{"formula": "Lu2MgO4", "sg": "Cmcm", "xc": "r²SCAN", "volume [Å3/atom]": 12.4}
{"formula": "Mn5O8", "sg": "C2/m", "xc": "r2SCAN, with HSE06's ε∞", "top of the phonon spectrum at Γ with the LO–TO correction applied [1/cm]": 722, "static birefringence": 0.643}
{"formula": "AlKSb4", "sg": "Pnma", "xc": "r2SCAN+rVV10", "crystal density [g/cc]": 4.66, "E_compound − E_competing phases [meV/atom]": -20, "cohesive energy E_c [eV/atom]": 2.95}
{"formula": "Sc2PbTe4", "sg": "C2/m", "case": "temperature: 300, carriers: electrons, doping: 19", "xc": "r²SCAN", "AMSET peak σS² along the most favourable axis divided by σS² along the least favourable axis at equal n-type doping and 300 K": 1.8, "maximum n-type thermoelectric figure of merit at room temperature for an assumed κ_L": 0.24, "deformation potential Ξ of the conduction band [eV]": 2.0, "ε_inf specified in the AMSET settings": 11.7}
{"formula": "ordered Hf0.5Zr2.5C2", "sg": "C2/m", "xc": "r²SCAN", "enthalpy of formation [eV/atom]": -0.83}
{"formula": "zircon (ZrSiO4)", "xc": "Slack's formula on r2SCAN's elastic constants", "Slack-model lattice thermal conductivity κ_L at room temperature [W m-1 K-1]": 15.49, "measured": "thermal conductivity = 0.05 W/(cm K) (zircon, ceramic)"}
{"formula": "AlCo2U2", "sg": "P4/mbm", "xc": "r²SCAN", "bulk modulus [GPa]": 109}
{"formula": "Cu2BS3 (110)", "sg": "Cmc21", "xc": "r²SCAN", "surface formation energy [J m-2]": 0.34}
{"formula": "Cd4B6O13", "sg": "I-43m", "xc": "r2SCAN+rVV10", "enthalpy of formation [eV/atom]": -2.19}
{"formula": "ZnNi3Si2", "sg": "P1", "xc": "r²SCAN", "crystal density [g/cc]": 7.30, "E_compound − E_competing phases [meV/atom]": 16, "cohesive energy E_c [eV/atom]": 4.56, "Fermi-level density of states [per eV per atom]": 0.32}
{"formula": "InYCa", "sg": "P63/mmc", "xc": "r²SCAN", "modulus of rigidity [GPa]": 32, "modulus of elasticity [GPa]": 78}
{"formula": "α-As2Te3", "sg": "C2/m", "case": "(401) surface", "xc": "r2SCAN+D4", "surface formation energy [J m-2]": 0.19}
{"formula": "Mn5C2", "sg": "C2/c", "case": "no spin", "xc": "r²SCAN", "enthalpy of formation [eV/atom]": 0.25}
{"formula": "MgSnN2", "sg": "Pna21", "case": "(120) surface", "xc": "r²SCAN", "valence band maximum below the vacuum level [eV]": 4.67}
{"formula": "Ti5Te4", "sg": "I4/m", "xc": "r2SCAN+rVV10", "highest magnetic moment on any atom [μB]": 1.07, "saturation magnetization [T]": 0.00, "magnitude of the spin polarisation P at the Fermi energy [%]": 0.00, "ferromagnetic stabilization energy relative to the lowest competing magnetic order [meV per magnetic atom]": -27}
{"formula": "CuBS2", "sg": "I-42d", "xc": "HSE", "volume [Å3/atom]": 14.2}
{"formula": "GaBe2CuTe4 (110)", "sg": "I-42m", "xc": "r2SCAN+rVV10", "surface formation energy [J m-2]": 0.53}
{"formula": "YNd2", "sg": "R-3m", "xc": "r²SCAN", "remark": "4f moments left out", "highest magnetic moment on any atom [μB]": 0.23, "saturation magnetization [T]": 0.00, "magnitude of the spin polarisation P at the Fermi energy [%]": 0.00, "ferromagnetic stabilization energy relative to the lowest competing magnetic order [meV per magnetic atom]": -29}
{"formula": "N-Nb2O5", "sg": "C2/m", "xc": "r2SCANh", "optical permittivity ε_opt": 4.59, "lowest optical phonon frequency ω_opt(Γ) [1/cm]": -103, "top of the phonon spectrum at Γ with the LO–TO correction applied [1/cm]": 1038}
{"formula": "hexagonal BiPO4", "sg": "P3121", "xc": "HSE", "calculated band gap [eV]": 5.78, "measured": "BiPO4 (P21/c): band gap = 3.92 eV (powder, diffuse reflectance)"}
{"formula": "Ta4Sr5O15 (0001)", "sg": "P-3c1", "xc": "r²SCAN", "valence band maximum below the vacuum level [eV]": 5.40}
{"formula": "Y2OS2", "sg": "P21/c", "xc": "r²SCAN", "enthalpy of formation [eV/atom]": -2.96}
{"formula": "SnInCuSe4 (103)", "sg": "I-4", "xc": "r²SCAN", "remark": "may be polar", "surface formation energy [J m-2]": 0.48}
{"formula": "Ba5OS4", "sg": "R-3m", "case": "temperature: 900, bands: hse06, carriers: electrons, doping: 19", "xc": "strained cells' stresses (r2SCAN)", "input longitudinal modulus for the AMSET calculation [GPa]": 78}